Simulation summary

According to r2SCAN+U+rVV10, monoclinic Co2O3 (C2/m) has an average volume per atom of 10.4 Å³ per atom.
At the HSE level, orthorhombic CsBa2Sr(CN2)(N3)F4 (Cmme) shows a theoretical bandgap of 4.00 eV.
At the HSE level, orthorhombic Ag2GeS3 (Cmc21) shows a theoretical min. direct gap of 1.86 eV, a theoretical E_g (with SOC) of 1.68 eV, a ρ of 4.69 g/cc and an E_compound − E_competing phases of -8 meV atom⁻¹. When it is measured, the smallest direct gap is 2.13 eV (powder, UV-vis diffuse reflectance), the band gap is 2.04 eV (powder, UV-vis diffuse reflectance) and the density is 4.82 g/cm³ (orthorhombic, experimental).
According to r2SCAN+rVV10, the (111) surface of tetragonal VO(AsO4) (P42/mbc) has a surface energy per unit area of 0.75 J/m².
According to r²SCAN, tetragonal Ca2Co14B (P42/mnm) has a bulk modulus B of 142 GPa.
According to r²SCAN, triclinic Ag8Ru8O27 (P1) (remark: the magnetic order is undecided) has a maximum magnetic moment on an individual atom of 1.18 μB, a μ_0M_s of 0.07 T and a magnitude of the spin polarization at the Fermi level of 15 %.
At the r2SCAN+rVV10 level, hexagonal La3ZnGaSeS6 (P63) shows an average volume per atom of 23.5 Å³ per atom.
At the r²SCAN level, MgScVO4 (P4122) shows an enthalpy of formation of -3.16 eV atom⁻¹.